Simulation summary

MgVI4 (space group R-3m) / PBEsol+DMFT / largest paramagnetic-state d-shell local moment at long times 3.024 μ_B / maximum instantaneous local moment of a d shell 3.115 μ_B
beryllium copper fluoride (BeCuF$_{4}$) (space group P2$_{1}$/c) / MVS / net magnetic moment μ 0.17 μB/atom
magnesium monosulfide (space group P4$_{2}$/mnm), P = 2 GPa / optB88-vdW / volume 23.4 Å³ per atom; vs measured: MgS (Fm-3m) at ambient pressure: volume 17.61 Å³/atom (diffraction)
Cu$_{3}$VS$_{3}$Se (space group R3m) / PBEsol / electron band mass 1.60 m0